{"formula": "Bi₂CoMnO₆", "sg": "C2/c", "xc": "r2SCAN+U", "net magnetic moment [μB per atom]": 0.60}
{"formula": "TlNi₂Te₃", "sg": "P3̄m1", "xc": "r2SCAN+rVV10", "bulk modulus [GPa]": 39}
{"formula": "ZrSe₄", "sg": "P2₁/m", "xc": "r2SCAN+rVV10", "net magnetic moment [μB per atom]": 0.00}
{"formula": "vanadium monoxide", "sg": "Pmmn", "xc": "r2SCAN", "volume [Å³ per atom]": 9.7, "measured": "VO (Fm-3m): volume 8.74 Å³/atom (diffraction)"}